DFT results

[rSCAN] Fe1 Ga2 Zr2 (P4/mbm), on the lattice of FeTi2Ga2: magnetic moment per atom = 0.24 μ_B/atom
[HISS] NpI3 (P63/m): mean atomic volume = 38.7 Å³ per atom
[DFT (LDA)] Cl2 Nb1 Se2, freestanding sheet, -1% uniaxial strain in its plane, at right angles to a shortest lattice vector: average electron effective mass = 1.22 mₑ
[DFT (r2SCAN)] Cd3Mg2Te5 (R3m), +1.6% biaxial strain in the (0001) plane: lattice parameter along the a axis = 4.686 Å, cell parameter along the c axis = 55.69 Å, volumetric mass density = 4.816 g/cm³, average nearest-neighbour interatomic distance = 2.826 Å, d_min(Te–first shell) = 2.797 Å, first-shell Te bond distance (max.) = 2.857 Å
[DFT (PBEsol)] Sn5C (Fmmm): density of states within about 0.4 eV of the Fermi energy = 0.305 states/eV per atom
[PET-OMat-S (machine-learned potential)] Bi1 Na3 Sb2 Sr3 (P-62m): bulk modulus B = 27 GPa
[TM] Al1 O6 Ta1 Ti1 (P42nm): hole conductivity effective mass (directional harmonic mean) = 1.889 mₑ
[hybrid DFT (HSE06)] Fe2 Ni1 (Cmcm): computed band gap Eg = 0.00 eV
[SevenNet-0 (machine-learned potential)] Al5 Co6 Ga1 (Cmmm), -0.5% biaxial strain in the (001) plane: mean atomic volume = 11.7 Å³ per atom
[rVV10] ZrTi3Se8 (R-3m): formation energy per atom = -1.11 eV per atom
[HSE12s] C1 Hf2 Tl1 (P63/mmc), +3% uniaxial strain along [0001], other dimensions held: computed band gap Eg = 0.00 eV
[r²SCAN0] ordered Mg0.25Cd0.75O (Cmmm), Cmmm order: computed band gap Eg = 2.41 eV
[hybrid DFT (HSE06)] S1 Sr1 (Pm-3m), at 3 GPa: computed band gap Eg = 2.61 eV [expt.: S1 Sr1 (Fm-3m) at ambient pressure: band gap = 4.1 eV (298 K)]
[DFT (r2SCAN)] Fe2O3 (Ia-3) (remark: doubtful): mean atomic volume = 10.6 Å³ per atom [expt.: Fe2O3 (R-3c): volume = 10.04 Å³/atom (diffraction)]
[DFT (LDA)] Sb2 Se2 Te1 (R-3m), +2% uniaxial strain along [0001]: mean atomic volume = 27.4 Å³ per atom [expt.: unstrained Sb2 Se2 Te1 (R3m): volume = 28.79 Å³/atom (diffraction)]
[DFT (r2SCAN)] Ga1 Mo1 Rh6 (P4/mmm), +2.4% uniaxial strain along [100]: density of states within about 0.2 eV of the Fermi energy = 0.629 states/eV per atom, uniaxial stress (tension positive) = 7.962 GPa
[DFT (r2SCAN)] HfAlN (P4/nmm): elastic constant C33 = 148.2 GPa, elastic constant C44 = 82.02 GPa, polycrystalline Poisson's ratio ν (Hill average) = 0.235, longitudinal acoustic velocity (polycrystalline average) = 5.492 km s⁻¹, aggregate shear-wave velocity VS = 3.231 km s⁻¹, Debye temperature ΘD from the average sound velocity = 450.4 K
[MS1] MnTaNb (P3m1), on the lattice of TiTaNb: density of states within about 0.2 eV of the Fermi energy = 0.846 states/eV per atom, Fermi-surface average of vF = 4.168 10⁵ m/s
[r²SCAN+rVV10] Pd1 Se1 Sn1 Te3 (P3m1), +1.5% biaxial strain in the (0001) plane: computed band gap Eg = 0.00 eV
[DFT (r2SCAN)] IrNi2Si6 (I4/mmm): volumetric mass density = 6.433 g/cm³, average nearest-neighbour interatomic distance = 2.353 Å, lattice parameter along the a axis = 3.871 Å, cell parameter along the c axis = 16.47 Å, average distance from the Ir site to its 8 nearest neighbors = 2.437 Å
[optB88-vdW] ordered Cs0.5K1.5S (P-4m2), on the lattice of CsRb3S2: hole conductivity effective mass (directional harmonic mean) = 2.442 mₑ
[hybrid DFT (HSE06)] Ba2MnSe4 (I4/mmm) (remark: not the ground state): magnetic moment per atom = 0.00 μ_B/atom
[EAM (force field)] Al1 Mo5 Ti1 (Fmm2): mean atomic volume = 16.2 Å³ per atom
[v2-sregTM] Fe5 Si1 (P-3m1), -0.5% biaxial strain in the (0001) plane: density of states within about 0.2 eV of the Fermi energy = 0.740 states/eV per atom, spin polarisation of the electronic states near the Fermi level = -21.15 %, maximum local spin moment = 2.330 μB
[rigid-ion Morse (force field)] O4 Sn1 Sr2 (Cmce) (remark: doubtful): mean atomic volume = 15.0 Å³ per atom
[DFT (r2SCAN)] Ge1 P2 Zr6 (P-62m): mean atomic volume = 19.3 Å³ per atom
[MACE-MPA-0 (machine-learned potential)] Al1 As1 In2 P2 (Cm): shear modulus (VRH average) = 31.01 GPa, Young's modulus E in the Hill approximation = 81.55 GPa, polycrystalline Poisson's ratio ν (Hill average) = 0.315, theoretical Vickers hardness (Hv, empirical model) = 4.683 GPa, longitudinal acoustic velocity (polycrystalline average) = 5.163 km s⁻¹, aggregate shear-wave velocity VS = 2.684 km s⁻¹
[DFT (LDA)] Al1 Cu2 Rh2 Ti3 (Pmm2), +2.4% biaxial strain in the (001) plane: density of states within about 0.2 eV of the Fermi energy = 0.941 states/eV per atom
[optB88-vdW] AuSbO2 (P63/mmc): formation energy per atom = -0.71 eV per atom
[r²SCAN+rVV10] ordered GeS0.5Se0.5 (Pmn21), +0.8% biaxial strain in the (010) plane: first-shell S bond distance (max.) = 2.459 Å
[DFT (LDA)] BaMoH6 (R-3m): computed band gap Eg = 0.00 eV
[DFT (PBEsol)] Ga2 Ir1 Ni3 Re2 (P-4m2): mean atomic volume = 12.7 Å³ per atom